When Mg$_5$SeS$_4$ (space group I4/mmm) is calculated with HSE06 with spin-orbit coupling, on the junction's k-mesh, the calculated band gap of the junction material with spin-orbit coupling is 3.44 eV.

When NbO(AsO$_4$) (space group P4/n) (carriers: holes) is calculated with HSE06 with spin-orbit coupling where it matters, averaged at 300 K, over all directions, the average effective mass of holes with the HSE06 hybrid functional is 2.93 m0.

When ZrV$_3$O$_9$ (space group C2/c) is calculated with a symmetry test for piezoelectricity, the highest piezoelectric coupling k² for thickness-longitudinal vibration is 0.0 %, the maximum longitudinal piezoelectric coefficient d$_{33}$ is 0.0 pC/N, the absolute value of the piezoelectric charge constant d$_{33}$ along the c axis is 0.0 pC/N, the piezoelectric coefficient e$_{33}$ along the direction of its maximum is 0.00 C/m2, the max. clamped-film piezoelectric constant e31,f is 0.00 C/m2 and the maximum piezoelectric voltage constant g$_{33}$ is 0.0 mV m/N.

When Ga$_4$V$_2$O$_9$ (space group C2/m) is calculated with r2SCAN meta-GGA, the calculated band gap E$_g$ is 0.95 eV.

We ran r2SCAN meta-GGA on ScMn$_2$Pd$_9$(111) surface (space group P4/mmm) and found that its surface formation energy is 1.73 J/m2.

We ran r²SCAN+U on Cu$_2$VO$_3$(AsO$_4$) (space group Cc) and found that its largest atom-resolved magnetic moment is 0.73 Bohr magnetons, its saturation magnetisation μ_0M_s is 0.00 T and its energy of the lowest non-ferromagnetic order relative to the ferromagnetic state is -8 meV per magnetic atom.

We ran r2SCAN meta-GGA on Mg$_4$V$_2$O$_9$ (space group P$\bar{3}$c1) and found that its G is 71 GPa and its Young modulus is 188 GPa.

We ran rev-vdW-DF2 on Li$_2$SrPbO$_4$ (space group I$\bar{4}$2m) and found that its V/N is 13.3 Å^3/atom.

We ran r2SCAN meta-GGA on Tl$_2$CdGeTe$_4$ (space group I$\bar{4}$2m) and found that its G is 11 GPa and its Young modulus is 29 GPa.

We ran r2SCAN meta-GGA on BaSr$_2$O$_3$ (space group P$\bar{3}$m1) and found that its calculated smallest direct gap is 3.18 eV.

When Nb$_4$Pd$_5$ (space group I4/mmm) (temperature: 1600) is calculated with PET-MAD, the CTE anisotropy Δα (max − min over a, b and c) between 300 K and 1600 K, from MD using a universal MLIP is 27.8 ppm/K.

We ran r2SCAN meta-GGA on YMg$_2$In$_3$(151) surface (space group Cmmm) and found that its electron work function is 3.70 eV.

We ran r2SCAN meta-GGA on Sr$_2$RuNbO$_6$ (space group I4/m) and found that its largest atom-resolved magnetic moment is 0.63 Bohr magnetons, its saturation magnetisation μ_0M_s is 0.09 T, its modulus of the electron spin polarization P(E$_F$) is 100 % and its energy of the lowest non-ferromagnetic order relative to the ferromagnetic state is 39 meV per magnetic atom.

We ran r²SCAN+rVV10 on stannite-type CuZn$_2$InSe$_4$ and found that its phononic thermal conductivity κ$_{ph}$ parallel to the crystallographic a axis at 300 K from the BTE at the r2SCAN level is 8.79 W/m-K, its lattice contribution to the thermal conductivity along b at 300 K (Boltzmann transport, r2SCAN meta-GGA) is 8.79 W/m-K, its lattice thermal conductivity along the c axis at 300 K (BTE, r2SCAN) is 8.77 W/m-K, its Λ at κ$_{cum}$/κ$_L$ = 0.5 (r2SCAN phonon BTE, 300 K) is 134.0 nm, its directionally averaged lattice thermal conductivity κ$_l$ at 300 K for a monoisotopic composition (Peierls–Boltzmann equation, r2SCAN) is 8.90 W/m-K and its 4ph share of heat-carrying phonon scattering at T = 300 K in vdW-corrected r2SCAN is 15.2 %.

When Sc$_2$GaAs (space group Cmcm) is calculated with r2SCAN meta-GGA, the electrical resistivity due to phonon scattering at 300 K along the least resistive direction is 24.19 micro-ohm cm.

We ran AMSET without the carriers' screening of phonons (r²SCAN's bands fitted to HSE06's, with spin-orbit coupling) on γ-orthorhombic B and found that its relative contribution of polar optical phonons to hole scattering in the pure crystal at 900 K is 83 %, its AMSET peak σS² along the most favorable axis divided by σS² along the least favorable axis at equal p-type doping and 900 K is 4.8, its p-type PF_max (AMSET, best axis, 900 K) is 137.0 μW/(cm K²), its AMSET electrical conductivity at 900 K for a hole concentration of 10¹⁹ cm⁻³ is 37 S/cm and its hole mobility at p = 10¹⁹ cm⁻³ and 900 K (AMSET) is 23 cm2/V·s.

When BiSc5Se4 (space group Immm) is calculated with r²SCAN+rVV10, the enthalpy of formation is -1.60 eV per atom.

We ran r²SCAN's bands fitted to HSE06's (with spin-orbit coupling) on NaGaW2O8 (space group C2/c) (temperature: 900, bands: hse06, carriers: electrons, doping: 19) and found that its HSE06 band gap of the underlying bands, including spin–orbit coupling is 4.63 eV.

When ZnGeTeO6 (space group P312) is calculated with r2SCAN meta-GGA, the G is 67 GPa and the Young modulus is 175 GPa.

When ScAlCO (space group R$\bar{3}$m) is calculated with HSE06 hybrid DFT, the V/N is 11.6 Å^3/atom. When it is measured, the volume is 11.55 Å³/atom (293 K, diffraction).

We ran r²SCAN+U on Fe11O12 (space group P-1) and found that its magnetization M is 0.00 Bohr magnetons per atom.

When rock-salt ZrN (space group Fm-3m) is calculated with r2SCAN meta-GGA, the rms Fermi velocity is 10.59 10⁵ m/s, the plasma energy along the a direction is 8.93 eV, the ω$_p$,b is 8.93 eV and the c-axis plasma frequency is 8.93 eV.

When Hf$_4$NbN$_4$ (space group I4/m) is calculated with G0W0 from r²SCAN, the τ$_e$ at 2 eV (G₀W₀) is 8.9 fs, the single-shot GW inelastic MFP of excited electrons at 2 eV is 4.6 nm, the single-shot GW inelastic MFP of excited electrons at 5 eV is 0.7 nm, the hot-hole lifetime at 2 eV (G0W0) is 4.5 fs and the G0W0 hole inelastic mean free path at 2 eV is 2.2 nm.

We ran r2SCAN meta-GGA on HgIn$_2$O$_4$ (space group Fd$\bar{3}$m) and found that its m*$_e$ along the lightest axis is 0.14 m0, its electron effective mass in the heaviest direction is 0.14 m0, its energy separation to the next conduction band at the CBM is 3.04 eV, its minimum energy separation to the next conduction band for states near the CBM is 2.96 eV, its energy of the lowest opposite-spin conduction state above the conduction band minimum is 0.00 eV and its smallest principal effective mass of holes is 3.99 m0.

When ZnSiAs$_2$ (space group P$\bar{4}$m2) is calculated with strained cells' stresses (r²SCAN+rVV10), the longitudinal modulus used as AMSET input is 144 GPa.

When SnSiTe$_3$ (space group P2$_1$/c) is calculated with r2SCAN meta-GGA, the V/N is 37.2 Å^3/atom.

When Zn$_2$WO$_4$ (space group C2/c) is calculated with HSE06 hybrid DFT, the birefringence Δn (λ = 248 nm, HSE06 bands) is 0.436 and the n(248 nm, HSE06) is 2.15.

We ran HSE06 hybrid DFT on Pr$_2$MgGeO$_6$ (space group P2$_1$/c) and found that its volumetric mass density is 6.79 g/cm^3 and its signed distance to the hull of all other phases (positive above) is -3 meV atom⁻¹.

We ran r2SCAN meta-GGA on the (20-21) surface of ScHf5 (space group P-62m) and found that its surface formation energy is 2.09 J/m2.

We ran G0W0 from PBEsol on Hf$_2$InC MAX phase (start: PBEsol) and found that its electron lifetime at 2 eV (G0W0 on PBEsol) is 10.5 fs, its electron λ$_{inel}$ (2 eV, G₀W₀ on PBEsol) is 6.0 nm, its G0W0/PBEsol hot-hole lifetime at 2 eV is 6.8 fs, its hot-hole inelastic scattering length at 2 eV by G0W0 starting from PBEsol is 2.7 nm and its electron λ$_{inel}$ (5 eV, G₀W₀ on PBEsol) is 0.9 nm.

We ran r²SCAN+U on MgPt$_3$O$_6$ (space group Cmmm) and found that its bulk elastic modulus is 212 GPa.

When N$_2$O (space group Pnma) is calculated with r2SCAN meta-GGA, the principal EFG component V$_{zz}$ at N is -0.60 10²¹ V/m², the EFG asymmetry parameter η at N is 0.02 and the highest ¹⁴N NQR frequency is 0.245 MHz.